TlSeO4 [R32] | DFT-HSE06 | formation energy -0.67 eV/atom
quaternary Heusler GaCoFeCr [F-43m] | DFT-r2SCAN | formation energy 0.01 eV/atom
TiCdLu2O6 [Pm] | DFT-r2SCAN | formation energy -3.15 eV/atom
AlBi2S4Cl [C2/m] | HSE06+D3 | formation energy -0.82 eV/atom
Li4TiS4 [P42/nmc] | r²SCAN+rVV10 | formation energy -1.50 eV/atom
USeS [Pnma] | DFT-r2SCAN | formation energy -1.73 eV/atom
Fe6HfSc2 [Imma] | DFT-r2SCAN | formation energy -0.21 eV/atom
MoAgF8 [P2_1] | r²SCAN+U | formation energy -2.16 eV/atom
CuLi2O2 [Immm] | PBE+D3 | formation energy -1.44 eV/atom; vs experimental value: formation enthalpy -780.6 kJ/mol (powder, 298 K, HCl solution calorimetry at room temperature)
perovskite NiLiH3 | DFT-r2SCAN | formation energy -0.29 eV/atom
HgSrTe2 [C2/m] | r²SCAN+rVV10 | formation energy -0.97 eV/atom
BaCs4Cl6 [R-3c] | r²SCAN+rVV10 | formation energy -2.48 eV/atom
ZnNa2GeO4 [Pc], no spin | DFT-r2SCAN | formation energy -1.89 eV/atom
HfNaON [R3m] | r²SCAN+rVV10 | formation energy -2.26 eV/atom
SnCa2O4 [Pbam] | DFT-PBE | formation energy -2.47 eV/atom
Co4B3P [P2_1/m] | DFT-r2SCAN | formation energy -0.28 eV/atom
MnBiSe2Br [R-3m] | r²SCAN+rVV10 | formation energy -0.75 eV/atom
Cr3CoLi4O8 [P2/m] | r²SCAN+U | formation energy -2.23 eV/atom
TlSiTe2 [C2/m], no spin | DFT-r2SCAN | formation energy -0.20 eV/atom
Fe3CaO6 [C2/c] | DFT-r2SCAN | formation energy -1.93 eV/atom
CrNa2As2 [I-42d] | DFT-r2SCAN | formation energy -0.38 eV/atom
Rb2Hf2O5 [C2/m] | DFT-HSE06 | formation energy -2.85 eV/atom
Ga2Ca3Ge2 [Immm] | DFT-r2SCAN | formation energy -0.71 eV/atom
RbAl2F7 [P4/mmm] | DFT-r2SCAN | formation energy -3.69 eV/atom
Ni3AsO6 [P2/m] | r²SCAN+U | formation energy -1.24 eV/atom
MgPdSi [P4/nmm] | DFT-r2SCAN | formation energy -0.45 eV/atom
NbS2Br2 [C2/m] | HSE06+D3 | formation energy -0.96 eV/atom
Sn4NiCs4 [C2/c] | DFT-r2SCAN | formation energy -0.29 eV/atom
HfPtBi [F-43m] | DFT-PBE | formation energy -0.45 eV/atom
TiMnO4 [I4_1md] | DFT-r2SCAN | formation energy -2.64 eV/atom
Mg2Na2TeO6 [C222_1] | DFT-r2SCAN | formation energy -2.11 eV/atom
CdAgAs [Pnma] | DFT-r2SCAN | formation energy -0.03 eV/atom